Calculated properties

Al5Rh3 [Cmm2] by SOGGA → atomic volume 14.0 Å³/atom
CaNi4O8 [R-3m], -1.5% axial strain in the [0001] direction by r2SCAN → atomic volume 11.7 Å³/atom
SrRh2Ge2 [I4/mmm] by r2SCAN → atomic volume 19.1 Å³/atom
germanium carbide (GeC) [Iba2] by HSE06 → atomic volume 11.4 Å³/atom
CoMn [P4/mmm] by PET-OMat-S (machine-learned potential) (remark: doubtful: it relaxed to a cell whose proportions differ from the given one's by over 8%) → atomic volume 10.7 Å³/atom
AuBaSbSr [F-43m] by r2SCAN → atomic volume 33.1 Å³/atom
HfNbSnTi [P4mm] by r²SCAN+SOC → atomic volume 19.5 Å³/atom
F2NbS2 [P-1] by rev-vdW-DF2 → atomic volume 16.7 Å³/atom
ordered CdSe0.25Te0.75 [I-42m] by Stillinger-Weber (force field) → atomic volume 32.3 Å³/atom
NbVW [P4/nmm] by PBEsol → atomic volume 15.3 Å³/atom
CdAu2Sn [Pm] by r2SCAN → atomic volume 21.0 Å³/atom
K2Na2STe [P4mm] by PBEsol → atomic volume 29.7 Å³/atom
L12 MnNi3, ε_biax = +0.8% in the (001) plane by optB88-vdW → atomic volume 11.3 Å³/atom [lab value: unstrained MnNi3 (Pm-3m): volume = 11.60 Å³/atom (diffraction)]
Ag3PSe4 [Pmn21] by PBEsol → atomic volume 23.3 Å³/atom
Mg3BN3 [P63/mmc], -2% biaxial strain in the (0001) plane by r2SCAN → atomic volume 12.0 Å³/atom [lab value: unstrained Mg3BN3 (P63/mmc): volume = 12.46 Å³/atom (diffraction)]
V4C [I41/amd] by PBEsol → atomic volume 11.6 Å³/atom